{"compound": "CrO", "space_group": "P42/mmc", "method": "DFT-r2SCAN", "density [g/cm³]": 4.90, "decomposition energy ΔE_d (compound minus competing phases) [meV atom⁻¹]": 80, "atomisation energy per atom [eV/atom]": 5.10}
{"compound": "cubic perovskite TlMnCl3", "space_group": "Pm-3m", "method": "r2SCAN+U", "magnetic moment per atom [μ_B/atom]": 0.00}
{"compound": "SrCaF4", "space_group": "I41/amd", "method": "DFT-r2SCAN", "density [g/cm³]": 3.82, "atomisation energy per atom [eV/atom]": 5.46}
{"compound": "Sr3NiO4", "space_group": "Pm-3m", "method": "DFT-r2SCAN", "maximum magnetic moment on an individual atom [Bohr magnetons]": 1.60, "magnetization [T]": 0.00, "magnetic energy difference ΔE = E_other − E_FM (lowest-energy other order) [meV per magnetic atom]": -87}
{"compound": "Cr3Fe2Sn3", "space_group": "P63/mmc", "method": "DFT-PBE", "calculated band gap [eV]": 0.00}
{"compound": "Cs2RbMoO3F3", "space_group": "R3m", "method": "DFT-HSE06", "calculated smallest direct gap [eV]": 5.58}
{"compound": "LaMnFeO6", "space_group": "P312", "method": "DFT-r2SCAN", "lattice mismatch strain with Ni(111) for the best simple match that retains symmetry [%]": 0.2}
{"compound": "Cs2MnCl4", "space_group": "I4/mmm", "method": "r2SCAN+U+rVV10", "mean atomic volume [Å³/atom]": 31.3}
{"compound": "LaCoMnO6", "space_group": "P312", "method": "DFT-r2SCAN", "lattice mismatch strain with Ni(111) for the best simple match that retains symmetry [%]": 0.3}
{"compound": "LaCoFeO6", "space_group": "P312", "method": "DFT-r2SCAN", "maximum magnetic moment on an individual atom [Bohr magnetons]": 2.27, "magnetization [T]": 0.00, "magnetic energy difference ΔE = E_other − E_FM (lowest-energy other order) [meV per magnetic atom]": -22.6}
{"compound": "MnFe6PtN2", "space_group": "I4/mmm", "method": "DFT-r2SCAN", "maximum magnetic moment on an individual atom [Bohr magnetons]": 3.12, "magnetization [T]": 2.11, "spin polarization ratio at the Fermi energy (absolute value) [%]": 65, "magnetic energy difference ΔE = E_other − E_FM (lowest-energy other order) [meV per magnetic atom]": 20}
{"compound": "Cr4O", "space_group": "C222", "method": "DFT-r2SCAN", "minimal coincident interface area (MCIA) with Fe(001) at 2% tolerance [Å²]": 82, "misfit strain for the best simple lattice match to Fe(001) [%]": 6.9}
{"compound": "ZrOs", "space_group": "Pm-3m", "method": "DFT-r2SCAN", "mean atomic volume [Å³/atom]": 17.5, "experimental value": "volume 17.37 Å³/atom (diffraction)"}
{"compound": "Cr2Al", "space_group": "I4/mmm", "method": "DFT-r2SCAN", "mean atomic volume [Å³/atom]": 13.4}
{"compound": "LiNbO3-type FeGaO3", "space_group": "R3c", "method": "r2SCAN+U", "mean atomic volume [Å³/atom]": 9.9}
{"compound": "ScMnAsO", "space_group": "P4/nmm", "method": "r2SCAN+rVV10", "density [g/cm³]": 4.15, "atomisation energy per atom [eV/atom]": 5.31, "total density of states (TDOS) at E_F [per eV per atom]": 0.08}